SrHgAs2O7 (P-1) by HSE06 => lattice parameter a 5.845 Å, b 7.339 Å, unit-cell edge length c 7.557 Å [lab value: a = 5.805, b = 7.248, c = 7.524 Å (single crystal, single-crystal X-ray diffraction, on the paper's own axes)]
GdPd2In (Fm-3m), Ca substituting for Gd, 1 in 8 by PBEsol+DMFT => highest long-lived on-site d-electron moment in the paramagnetic (PM) phase 0.015 μ_B, largest instantaneous d-shell magnetic moment 0.733 μ_B